First-principles data

When ReTcB4 [Pmmn] (spin-orbit: if heavy) is calculated with the Boltzmann equation for a metal (on r2SCAN's electron-phonon coupling, with PBEsol's spin-orbit correction), the phonon-limited electrical resistivity at 300 K (r2SCAN, including any spin-orbit correction) is 7.16 uOhm cm, the lowest principal value of ρe-ph at 300 K from r2SCAN with any correction for spin-orbit interaction is 3.48 uOhm cm, the resistivity anisotropy ρ_max/ρ_min (r2SCAN, with any spin-orbit correction) is 4.78, the electron MFP at 300 K (r²SCAN, incl. SOC correction if any) is 16.6 nm, the τ_Drude (300 K, r2SCAN, SOC-corrected where applicable) is 22.2 fs and the electrical resistivity of a square nanowire 8 nm wide at 300 K (r2SCAN, with any SOC correction) is 7.0 uOhm cm.
When In6S7 (hexaindium heptasulfide) [Pmmn] is calculated with r2SCAN, the formation energy is -0.66 eV atom⁻¹.
When trigonal barium disilicide [P-3m1] is calculated with r2SCAN with the coupling to phonons, the Sommerfeld constant from r2SCAN with any spin-orbit coupling correction included is 2.67 mJ/(mol K²).
When the (10-13) face of Na2Ba2O [P6_3/mmc] is calculated with r2SCAN, the surface energy σ is 0.27 J/m².
When HfNbBi2 [P4/nmm] is calculated with r2SCAN, the electrical resistivity at 300 K is 16.3 uOhm cm.
We ran r2SCAN on Ba7Ca2Mn5O20 [R-3m] and found that its formation energy is -2.70 eV atom⁻¹.
When Cs3Nb2SbO6F6 [P2/c] is calculated with r2SCAN, the high-frequency relative permittivity is 3.38, the frequency of the lowest-lying optic mode at the zone centre is 39 cm⁻¹, the max. Gamma-point phonon frequency (incl. LO/TO splitting) is 917 cm⁻¹ and the mean infrared-active phonon frequency is 113 cm⁻¹.
We ran r2SCAN on the (011) face of MgAlIrS4 [Imma] and found that its ionization potential is 4.24 eV.
We ran G0W0 with the Bethe-Salpeter equation (from r2SCAN) on CsLiGa2S2Cl4 [P1] (remark: estimated for the indirect exciton, with the direct one at 4.85 eV) and found that its theoretical G0W0+BSE optical gap is 4.76 eV.
We ran Boltzmann equation in PET-MAD, on a structure that the potential relaxed and DFT didn't on CsGaTe2 [C2/c] (temperature: 300) and found that its relative weight of the Wigner coherence term in κ_lat at 300 K (BTE with an ML interatomic potential) is 27.55 %, its four-phonon scattering fraction for heat-carrying phonons at 300 K (BTE, MLIP) is 12.8 %, its κ-weighted median phonon MFP (MLIP, BTE, 300 K) is 16.5 nm, its lattice thermal conductivity κa at 300 K (Boltzmann transport, ML potential) is 0.50 W/m-K, its MLIP-BTE κl ∥ b at 300 K is 0.49 W/m-K and its c-axis lattice thermal conductivity at 300 K from the Boltzmann transport equation with a machine-learned potential is 0.24 W/m-K.
When CuScS2 [P3m1] is calculated with r2SCAN, the theoretical band-gap energy is 1.08 eV. In the lab, CuScS2 (P3m1) shows a band gap of 2.05 eV (powder, diffuse reflection spectroscopy).
We ran r2SCAN on Cd3Ni2InO6 [C2/m] and found that its maximum local magnetic moment is 1.56 μ_B, its magnetization is 0.29 T, its abs(P(EF)) is 70 % and its energy gain of the FM state over the most stable alternative spin configuration is 5 meV per magnetic atom.